Calculated properties

Q: What does PBE give for MgGd$_{2}$Ge$_{2}$ (space group P4/mbm) (under uniaxial strain of +1.5% in the [001] direction, other dimensions fixed)?
A: The largest spin moment on one atom is 6.812 μB, the energy relative to the unstrained cell is 1.786 meV/atom and the uniaxial stress, positive in tension is 1.775 GPa.

Task: estimate the r2SCAN result for Sr$_{3}$ScCrO$_{6}$ (space group R$\bar{3}$c).
Answer: largest spin moment on one atom 2.810 μB

Task: estimate the r2SCAN result for Mn$_{6}$MoO$_{12}$ (space group R$\bar{3}$).
Answer: largest spin moment on one atom 3.840 μB

Q: What does PW91 give for MnZn$_{4}$ (space group Im$\bar{3}$m) ([001] axis strained uniaxially by +2%) (remark: not the ground state)?
A: The largest spin moment on one atom is 2.677 μB.

Task: estimate the r2SCAN result for Li$_{2}$MnMo$_{3}$O$_{8}$ (space group P6$_{3}$mc).
Answer: largest spin moment on one atom 4.463 μB

Task: estimate the r2SCAN result for BaCr$_{3}$O$_{7}$ (space group Pmmn).
Answer: largest spin moment on one atom 2.300 μB

Task: estimate the PBEsol result for Mn$_{3}$Ge (space group Pm$\bar{3}$m) (remark: doubtful).
Answer: largest spin moment on one atom 1.643 μB
Experiment gives it an ordered moment of 0.87 μB (powder, for Mn, saturation magnetisation per Mn).

Q: What does r2SCAN give for Li$_{2}$MnF$_{6}$ (space group P$\bar{3}$1m)?
A: The largest spin moment on one atom is 2.766 μB.

Task: estimate the r²SCAN+rVV10 result for a sheet of H$_{2}$FeO$_{2}$ (+1% equibiaxial in-plane strain).
Answer: largest spin moment on one atom 3.679 μB

Task: estimate the rVV10 result for MnNBr (space group P$\bar{6}$m2) (at a pressure of 2 GPa) (remark: not the ground state).
Answer: largest spin moment on one atom 4.289 μB

Task: estimate the r2SCAN result for Sr$_{2}$CoVO$_{6}$ (space group Cm).
Answer: largest spin moment on one atom 2.960 μB

Task: estimate the PBE+U result for Sr$_{3}$FeIr$_{2}$O$_{9}$ (space group Cmcm).
Answer: largest spin moment on one atom 4.240 μB